DFT results

| Crystal | Symmetry | Case | Theory | Remark | Resistivity at 300 K [μΩ cm] | measured |
|---|---|---|---|---|---|---|
| Mo | Im-3m | +1.6% biaxial strain in the (111) plane, other dimensions held | PBEsol | - | 6.0 | unstrained Mo (bcc, Im-3m): resistivity = 5.2 μΩ cm (273 K) |
| monoclinic Zr4CN3 | #6 | - | r2SCAN | - | 68.5 | - |
| hexagonal Al3ZnTi2 | #194 | cell parameters taken from Sc2ZnAl3 | PBEsol | - | 61.8 | - |
| orthorhombic NbTaCN | #31 | - | PBEsol | - | 21.3 | - |
| orthorhombic ScYB4 | #47 | superlattice with 1/1 periodicity | PBEsol | - | 12.3 | - |
| orthorhombic Al2AgRu2Ti | #65 | cell parameters taken from TiRu2RhAl2 | PBEsol | - | 18.0 | - |
| SrPt3P | P4mm | - | PBEsol | - | 33.7 | - |
| HfPtSi | P63mc | - | PBEsol | - | 55.1 | - |
| orthorhombic RhTi | #63 | cell parameters taken from VRh | PBEsol | - | 25.4 | - |
| ScRh3 | P63/mmc | - | r2SCAN | - | 13.7 | - |
| rhombohedral MoTi3C4 | #166 | - | PBEsol | - | 37.4 | - |
| Cu7Ga | Fm-3m | on the lattice of Cu7Si | r2SCAN | - | 3.4 | - |
| ScCu4Ga | Cmmm | on the lattice of YCu4Ga | r2SCAN | - | 17.2 | - |
| tetragonal SnCuPdZn | #119 | - | r2SCAN | - | 12.1 | - |
| MgSc2O | R3m | - | PBEsol | - | 39.1 | - |
| cubic nickel germanide (NiGe) | #198 | - | r2SCAN | doubtful | 51.3 | NiGe (Pnma): resistivity = 15 μΩ cm (film) |
| tetragonal yttrium nickel borocarbide (YNi2B2C) | #139 | biaxial ε∥ = +1.2%, (100) plane | PBEsol | - | 32.1 | unstrained YNi2B2C (I4/mmm): resistivity = 36 μΩ cm (single crystal, 300 K) |
| tetragonal SnMgZr4 | #97 | cell parameters taken from Zr4AlSn | r2SCAN | - | 75.0 | - |
| TiMo6 | R-3m | - | PBEsol | - | 6.5 | - |
| hexagonal scandium antimonide (ScSb) | #194 | under 0.5 GPa | r2SCAN | - | 21.6 | - |
| orthorhombic SnZn3Ba2 | #25 | - | PBEsol | - | 71.4 | - |
| rhombohedral Ti3N2 | #160 | cell parameters taken from Hf3N2 | PBEsol | doubtful | 254.1 | - |
| orthorhombic Ru3HfSc2Si3 | #38 | - | r2SCAN | - | 54.7 | - |
| orthorhombic AlMo2Nb | #40 | cell parameters taken from WMo2Al | r2SCAN | - | 81.2 | - |
| D022 Ni3Ta | #139 | - | PBEsol | - | 9.5 | - |
| orthorhombic Ti2CSi | #26 | - | r2SCAN | doubtful | 30.8 | - |
| hexagonal AuScGe | #186 | - | PBEsol | doubtful | 50.7 | resistivity = 60 μΩ cm (polycrystal, 300 K) |
| tetragonal PtTa | #123 | - | PBEsol | - | 10.1 | - |
| orthorhombic YHfB4 | #47 | - | PBEsol | - | 9.6 | - |
| NbVRe2 | Fm-3m | - | PBEsol | - | 12.4 | - |
| orthorhombic Ru3Ir | #65 | - | r2SCAN | - | 7.7 | - |
| orthorhombic RhZr | #63 | - | PBEsol | - | 27.9 | - |